First-principles data

calcium aluminum arsenide (CaAl2As2) (R-3m) / HSE06 / calculated bandgap: 0.8 eV
tin titanium molybdenum sulfide (SnTiMoS6) (P3m1), cell parameters taken from SnZrMoS6 / r2SCAN+rVV10 / DOS near EF (about ±0.2 eV): 0.259 states/eV per atom
chalcopyrite magnesium silicon arsenide (I-42d), [100], [001] shear strain component = +2.25% / CAM-B3LYP / strong-absorption onset (α = 10 μm⁻¹): 5.431 eV / reflectance (589 nm): 18.61 % / refractive index at a wavelength of 589 nm: 2.518 / k at 589 nm: 0.000 / refractive index at a wavelength of 193 nm: 3.485 / k at 193 nm: 1.576
YHf4Co5 (P4/mmm) / r2SCAN (remark: doubtful: two programs disagree under PBEsol) / refractive index at a wavelength of 589 nm: 3.220 / k at 589 nm: 2.567 / refractive index at a wavelength of 193 nm: 1.513 / k at 193 nm: 2.687
intermetallic Sc3Pd2Ga4 (P-6) / LAK / DOS near EF (about ±0.2 eV): 0.328 states/eV per atom
BiAuF6 (Fm-3m) / TM / calculated bandgap: 0.0 eV
aluminum telluride (AlTe3) (Cmcm) / r2SCAN+D3(BJ) / average volume per atom: 31 Å3/atom
calcium magnesium zinc nitride (Ca2MgZnN) (P4/mmm) / HSE06 / average volume per atom: 21 Å3/atom
intermetallic NiAgIr6 (P4/mmm), cell parameters taken from PtAgIr6 / PBEsol / total magnetic moment per atom: 0.3 μB/atom
monoclinic InSe (C2/m) / r2SCAN+D3(BJ) / shear modulus (VRH average): 17.50 GPa / Hill Young's modulus EH: 43.65 GPa / ΔE relative to P63/mmc: 17.87 meV atom⁻¹ / ν_VRH: 0.247
titanium molybdenum selenide (TiMoSe4) (Cm) / r2SCAN-L (remark: doubtful: it includes the strain energy of another functional's geometry) / enthalpy of formation: -0.8 eV atom⁻¹
manganese mercury gallium carbide (Mn4HgGaC2) (P-6m2), ferromagnetic configuration / PBEsol / total magnetic moment per atom: 1.0 μB/atom
molybdenum indium oxide (Mo3InO9) (P6mm), +3.6% [0001] uniaxial strain / vdW-DF-cx / total magnetic moment per atom: 0.0 μB/atom
Cs2LaYO4 (P2/m) / optB88-vdW / electron band mass: 0.49 m_e
AgFO2Se (P2_1/m) / HSE06 / electron band mass: 1.06 m_e
intermetallic Mn3Ni (Pm-3n) / PET-OMat-S (machine-learned potential) / shear modulus (VRH average): 87.03 GPa / Hill Young's modulus EH: 210.9 GPa / second-order elastic constant C11: 298.8 GPa / second-order elastic constant C12: 33.73 GPa / second-order elastic constant C44: 65.26 GPa / ν_VRH: 0.212
intermetallic Hf3V2In3 (Immm) / SOGGA (remark: doubtful: it includes the strain energy of another functional's geometry) / enthalpy of formation: 0.0 eV atom⁻¹
intermetallic PtCu3 (P4/nmm) / PBEsol / average volume per atom: 12 Å3/atom
CrPtPdNi (P2/m) / LAK / total magnetic moment per atom: 0.2 μB/atom
intermetallic Mg3Cu4Al (I4/mmm) / r2SCAN / average volume per atom: 14 Å3/atom
Hg2Mg3SSe4 (R3m), +0.8% uniaxial strain along [0001] / MS0 / calculated Eg (direct): 0.410 eV
copper tin telluride (Cu2SnTe3) (Cm), Cm-type ordering / PET-OMat-S (machine-learned potential) / bulk modulus: 45 GPa
gadolinium manganese ruthenium silicide (GdMnRuSi2) (I-4m2) / PBEsol / average volume per atom: 16 Å3/atom
ordered FeCo2Al0.5In0.5 (P4/nmm) / PBEsol / DOS near EF (about ±0.4 eV): 0.561 states/eV per atom / spin polarisation in the vicinity of the Fermi level: -21.84 % / largest local magnetic moment (spin contribution): 2.811 μ_B
WC-type zirconium monotelluride, -1.2% [11-20] uniaxial strain / PET-OMAD-S (machine-learned potential) / average volume per atom: 23 Å3/atom; vs expt.: unstrained ZrTe (P-6m2): volume 23.68 Å³/atom (diffraction)
As2NbSi2Zr (P4mm) / PBEsol (remark: without LO-TO splitting) / top zone-centre optical mode: 384 cm⁻¹
strontium indium sulfide (I422) / r2SCAN / Debye temperature from elastic constants: 244.5 K
lead manganese tungstate (C2/m), uud state / LDA+U / largest local magnetic moment (spin contribution): 4.116 μ_B / energy relative to the ferromagnetically initialized state: -10.61 meV per Mn atom
As2Ga3N (I-4m2), +1.6% (001) biaxial strain / PET-OMat-S+D3(BJ) (machine-learned potential) / energy relative to the unstrained structure: 4.343 meV atom⁻¹ / mean biaxial stress (tension positive): 2.303 GPa
intermetallic Sc3CoAg2 (P4/mmm) / MS0 / DOS near EF (about ±0.2 eV): 0.580 states/eV per atom / spin polarisation in the vicinity of the Fermi level: 13.47 % / largest local magnetic moment (spin contribution): 1.327 μ_B
Ge2SeSnTe2 (P-3m1) / LDA (remark: doubtful: it includes the strain energy of another functional's geometry) / enthalpy of formation: -0.2 eV atom⁻¹
FePd3Pt5 (Imm2), spins ferromagnetic / TASK / DOS near EF (about ±0.4 eV): 0.801 states/eV per atom / spin polarisation in the vicinity of the Fermi level: -14.31 % / largest local magnetic moment (spin contribution): 3.684 μ_B